Computed values

* KH₂AsO₄ (Fdd2, orthorhombic): DFT-HSE06 theoretical min. direct gap 6.15 eV
* La2Sn2O7 (Fd-3m): DFT-HSE06 theoretical min. direct gap 4.48 eV, theoretical band-gap energy (incl. SOC) 4.46 eV, theoretical density 6.80 g/cm3, decomposition energy ΔE_d (compound minus competing phases) -112 meV per atom; vs experiment: optical gap = 3.93 eV (cubic, hydrothermal powder, 13 nm crystallites, from absorption edge, UV-vis diffuse reflectance), band gap = 4.5 eV (pyrochlore)
* BaSbSe2F (P-1): DFT-HSE06 theoretical min. direct gap 2.11 eV
* tetragonal SrTiO₃ (I4/mcm, tetragonal): DFT-HSE06 theoretical min. direct gap 3.39 eV; vs experiment: band gap = 3.26 eV (perovskite, single crystal, 3 K, optical absorption)